DFT results

Crystal & Symmetry & Case & Method & Remark & Result & expt. \\
\hline
CdBe₃O₄ & Amm2, orthorhombic & - & MACE-MPA-0+D3(BJ) (machine-learned potential) & - & average volume per atom 9.6 Å3/atom & - \\
RuIr & P-6m2 & (11-20) surface, 5.4 Å film & GGA-PBEsol & - & surface energy 3.69 J m⁻² & - \\
SiGeN₂O & P2₁, monoclinic & - & GGA-PBEsol & - & average volume per atom 12.9 Å3/atom & - \\
Al₄PAs₂Sb & - & (11-20)-oriented slab, thickness ≈ 8 Å, indices referred to the ordered cell, Bi substituted for the outermost Sb & r2SCAN+D4 & - & CBM depth below vacuum 4.07 eV & - \\
BiSbSeTe₂ & Cm, monoclinic & point defect V_{Te}× (site 2 of 4), 30-atom cell, μi = μi(pure element) & LDA & - & defect formation energy 1.61 eV & - \\
ScKRbCsH₆ & F-43m, cubic & - & AM05 & - & direction-averaged optical dielectric constant 3.190 & - \\
In₅Mg & P-62m, hexagonal & point defect Mg_{In}× (next to 10 In and 2 Mg), In-rich limit, 36-atom supercell & GGA-PBE & - & defect formation energy -0.07 eV & - \\
Cu2Sb-type dimanganese antimonide & - & point defect Sn_{Sb}, substitution level 1/8 & GGA-PBEsol & not the ground state & maximum local spin moment 2.971 μ_B & - \\
MoN (molybdenum mononitride) & P3m1, trigonal & point defect V_{N}×, N-rich limit, 36-atom supercell & GGA-PBEsol & - & defect formation energy 0.43 eV & - \\
delafossite RhCuO₂ (10-10) surface & - & film thickness 3.6 Å & GGA-PBE & - & theoretical energy band gap 0.00 eV & RhCuO2 (R-3m): optical gap = 1.9 eV (roughly, at an unstated temperature, by diffuse reflectance, on a powder) \\
MoPI & P6₃mc, hexagonal & nanosheet, 2 monolayers & rev-vdW-DF2 & - & DOS within ~0.2 eV of EF 0.502 states/eV per atom & - \\
NiCo₃Si₈ & Pm-3m, cubic & point defect Ge_{Si}, substitution level 1/16 & GGA-PBE & - & lattice parameter a 5.386 Å; average nearest-neighbor distance at the 4-coordinate dopant site 2.366 Å; volume change per atom 1.015 % & - \\